When AlBaBO3F2 [P6_3/m, #176] (external pressure of 8 GPa) is calculated with HSE06 hybrid DFT, the computed band gap is 8.99 eV. Measurements on AlBaBO3F2 (P-62c) at ambient pressure find an optical gap of 7.52 eV (UV absorption edge). When CrZrAs [Pnma, #62] is calculated with GGA-PBEsol, the volume is 15.8 Å³/atom. When GaIn3PAs3 [R3m, #160] (external pressure of 4 GPa) is calculated with r2SCAN meta-GGA, the lattice constant a is 4.122 Å, the lattice constant c is 40.70 Å, the density is 5.574 g/cm³, the mean distance to the nearest neighbour is 2.506 Å and the mean distance from the P site to its 4 nearest neighbours is 2.479 Å. We ran PET-MAD-S 1.6 (machine-learned potential) on SnCdCu2S2Se2 [C2, #5] and found that its bulk modulus is 62 GPa.